Calculated properties

When cuprokalininite (CuCr2S4) (started as I41/amd) is calculated with GGA-PBE, the lattice constant a is 9.856 Å, the density is 4.103 g/cm³, the mean distance to the nearest neighbour is 2.306 Å and the shortest distance from Cu to another atom is 2.274 Å. When CuCr2S4 (Fd-3m) is measured, a = 9.814 Å (diffraction).
We ran r²SCAN on AlB2-type LuB2 in P6/mmm and found that its lattice constant a is 3.236 Å, its lattice constant c is 3.700 Å, its density is 9.728 g/cm³, its mean distance to the nearest neighbour is 2.122 Å, its shortest distance from B to its first shell of neighbours is 1.868 Å and its longest distance from B to its first shell of neighbours is 1.868 Å. Experiment gives LuB2 (P6/mmm) a = 3.244 Å (AlB2 type) and a density of 9.76 g/cm³ (hexagonal).
When orthorhombic NdOBr in Cmme, #67 is calculated with GGA-PBEsol, the lattice constant a is 5.607 Å, the lattice constant b is 5.633 Å, the lattice constant c is 7.492 Å, the density is 6.741 g/cm³ and the mean distance to the nearest neighbour is 2.599 Å.
We ran GGA-PBE on cubic TbN (terbium nitride) in Fm-3m, #225 (+1.6% uniaxial strain along [111]) and found that its lattice constant a is 4.925 Å, its density is 9.618 g/cm³, its mean distance to the nearest neighbour is 2.462 Å, its shortest distance from Tb to its first shell of neighbours is 2.462 Å, its longest distance from Tb to its first shell of neighbours is 2.462 Å and its mean transverse strain is -0.294 %. Experimentally, unstrained TbN (Fm-3m) has a = 4.93 Å (powder). Experimentally, unstrained TbN (NaCl type, Fm-3m) has a density of 9.567 g/cm³.
When ramsdellite MnO2 in Pnma (+1.5% biaxial strain in the (001) plane) is calculated with GGA-PBE, the lattice constant a is 9.431 Å, the lattice constant b is 2.913 Å, the lattice constant c is 4.504 Å, the density is 4.666 g/cm³, the mean distance to the nearest neighbour is 1.899 Å and the shortest distance from O to its first shell of neighbours is 1.890 Å. In the lab, MnO2 (Pnma) shows a = 9.273, b = 2.864, c = 4.522 Å (298 K, time-of-flight neutron powder diffraction, on the paper's own axes). In the lab, unstrained MnO2 (ramsdellite, Pnma) shows a density of 4.83 g/cm³ (measured specific gravity).
When SnCdS2 in P4/mmm is calculated with GGA-PBEsol, the lattice constant a is 3.941 Å, the lattice constant c is 5.558 Å, the density is 5.680 g/cm³ and the mean distance to the nearest neighbour is 2.779 Å.
We ran LDA on tetragonal SrPd2As2 (strontium palladium arsenide) in I4/mmm, #139 and found that its lattice constant a is 4.323 Å, its lattice constant c is 10.14 Å, its density is 7.891 g/cm³, its mean distance to the nearest neighbour is 2.669 Å, its shortest distance from Pd to its first shell of neighbours is 2.509 Å and its longest distance from Pd to its first shell of neighbours is 2.509 Å. Experiment gives SrPd2As2 (I4/mmm) a = 4.376, c = 10.167 Å (ThCr2Si2-type, collapsed tetragonal, powder XRD).
When tetragonal Sr6CN2Te in P4/mmm, #123 (at 4 GPa) is calculated with GGA-PBEsol, the lattice constant a is 4.885 Å, the lattice constant c is 9.875 Å, the density is 4.885 g/cm³, the mean distance to the nearest neighbour is 2.640 Å, the shortest distance from N to its first shell of neighbours is 2.440 Å and the longest distance from N to its first shell of neighbours is 2.498 Å.